Computed values

At the HSE level, a neutral N self-interstitial (N(i)) in ordered Ga0.5Al0.5N in R-3m (periodic cell with 32 atoms) shows a computed maximum bandgap in the neighbourhood of the Fermi energy of 2.333 eV, a computed ε(lowest unoccupied) − ε(highest occupied) of 0.000 eV, a M_tot per cell of 0.997 μ_B and a maximum local spin moment of 0.209 μ_B.
According to GGA-PBEsol, Cd2Zn3S3Se2 in R3m has a Debye temperature from elastic constants of 254.7 K.
According to GGA-PBE, I on the Se site (I(Se)) in ordered CdS0.5Se0.5 in R-3m (1/7 substitution) has an average DOS within approximately ±0.4 eV of the Fermi level of 0.077 states/eV per atom.
According to GGA-PBE, a (010) film of ZrSi (zirconium monosilicide) (ca. 10 Å thick, outermost zirconium exchanged for hafnium) has a mean nearest-neighbor separation of 2.566 Å, a geometric thickness (center to center of the outermost atoms) of 7.750 Å and a substituent–host nearest-neighbor distance in the film of 2.637 Å.
According to GGA-PBE, a CGeSi4(1 0 0) slab in Imm2 (5.4 Å thick layer) has a vacuum work function of 4.83 eV.
According to GGA-PBEsol, an IrO4Ti(1 0 0) slab in Cmmm (12.8 Å thick layer) has an E_surf of 1.43 J/m2.
According to vdW-DF-cx, a neutral Te self-interstitial (Te(i)) in Hf4S6TaTe4 in P-3m1 (relative to the pure elements, supercell of 45 atoms) (remark: doubtful: it includes the strain energy of another functional's geometry) has a ΔEf of 2.50 eV.
At the r²SCAN level, a neutral H interstitial (H(i)) in Ba4O10PtTi2 in Cmce (periodic cell with 34 atoms) shows a M_tot per cell of 1 μ_B and a maximum local spin moment of 0.445 μ_B.
At the WC level, an α-diplatinum silicide(1 0 0) slab (6.0 Å thick layer) (remark: doubtful: it includes the strain energy of another functional's geometry) shows an E_surf of 1.87 J/m2.
According to HSE06@PBE, ilmenite-type ZnSnO3 in R-3 has a computed Eg of 2.98 eV. In experiments on it, the band gap is 3.7 eV (powder, optical absorption).
At the r²SCAN level, a (11-20) film of ordered Cd0.5Zn0.5O (about 8 Å thick, orientation given in the ordered crystal's axes, with mercury in place of the outermost cadmium) shows an electron affinity χ of 4.91 eV.
At the optB88-vdW level, a GeMoSi(1 0 0) slab in I4mm (6.6 Å thick layer) shows an average DOS within approximately ±0.2 eV of the Fermi level of 0.782 states/eV per atom.
At the LDA level, Au3Mo2Pt3 in P4mm shows an average DOS within approximately ±0.4 eV of the Fermi level of 1.554 states/eV per atom.
According to PBE+D3(BJ), a sheet of ZrMoTeO8 in P3m1 (1 layer) has a mean nearest-neighbor separation of 1.809 Å, a geometric thickness (center to center of the outermost atoms) of 7.221 Å and an a-axis length of 5.846 Å.
According to r2SCAN+rVV10, δ-TiH2 in Fm-3m has an average DOS within approximately ±0.2 eV of the Fermi level of 0.554 states/eV per atom and an average Fermi velocity of 1.976 10⁵ m/s.
At the GGA-PBEsol level, a CrN2Ti(1 1 0) slab in P4/mmm (8.3 Å thick layer) shows an average DOS within approximately ±0.2 eV of the Fermi level of 0.447 states/eV per atom, a spin polarization near the Fermi level of 27.46 % and a maximum local spin moment of 2.555 μ_B.
According to r²SCAN, HfSiO4 (hafnium orthosilicate) in F-43m (remark: doubtful: it includes the strain energy of another functional's geometry) has a formation energy from the elements of -3.30 eV atom⁻¹. Measurements on HfSiO4 (I41/amd) find a formation enthalpy of -2050 kJ/mol (powder, 298 K, drop solution calorimetry).
At the PW91 level, a sheet of Hf2Se6Ti in R-3 (1 ML) (remark: doubtful: the gap is so narrow that the bands may be crossed or inverted) shows a computed lowest direct band-gap energy E_dir of 0.585 eV.
According to GGA-PBEsol, a HfN6Ti4Zr(1 0 0) slab in C2/m (4.6 Å thick layer) has an average DOS within approximately ±0.2 eV of the Fermi level of 0.501 states/eV per atom.
At the GGA-PBEsol level, Ge8Mo2NiTi in Pm shows a mean atomic volume of 15.7 Å^3/atom.
At the r2SCAN+rVV10 level, a sheet of GeSe6Sn2 in C2/m (1 ML) shows an electron affinity χ of 5.51 eV.
At the PBE0@PBE level, an α-quartz silicon dioxide(0001) slab (9.2 Å thick layer) shows a computed Eg of 6.27 eV. Experimentally, bulk SiO2 (quartz, P3121) has a band gap of 9.0 eV (approximate).
According to PET-MAD-S 1.6 (machine-learned potential), CsCl-type TaW has a Debye temperature from elastic constants of 234.2 K.
According to GGA-PBE, a neutral B interstitial in In in R-3m (27-atom cell) has an average DOS within approximately ±0.4 eV of the Fermi level of 0.456 states/eV per atom.
At the GGA-PBEsol level, O on the C site (O(C)) (next to 3 Nb and 3 Zr) in C3Nb2Zr in P-3m1 (doped with 16.7% oxygen) shows an average DOS within approximately ±0.4 eV of the Fermi level of 0.335 states/eV per atom.
At the GGA-PBE level, Mn on the Zn site (Mn(Zn)) in CdHgS3Zn in P3m1 (+2% biaxial strain in the (0001) plane (indexed on the ordered cell), 1 in 4) (remark: doubtful) shows a ΔE_sub of 0.26 eV.
According to CHGNet 0.3.0 (machine-learned potential), a C14 Laves phase Au2K(10-10) slab in P63/mmc (15.0 Å thick layer) has an E_surf of 0.14 J/m2.
At the GGA-PBE level, a (1 0 0) slab of MoP2 (molybdenum diphosphide) in Cmc21 (9.4 Å thick layer) shows a vacuum work function of 4.38 eV.
At the GGA-PBEsol level, Cd substituting for Li in LiF in Fm-3m (1 in 16) shows a M_tot per cell of 0.971 μ_B and a maximum local spin moment of 0.153 μ_B.
According to GGA-PBEsol, a (110) film of InP (about 8 Å thick, with Bi for the outermost P) has an electron affinity χ of 3.51 eV.
At the GGA-PBE level, an Al3CuTi2(0 1 0) slab in Cm (3.8 Å thick layer) shows a vacuum work function of 3.97 eV.
At the GGA-PBE level, K3Ni2O4Rb in Amm2 (remark: doubtful) shows an electron effective mass of 7.67 m0.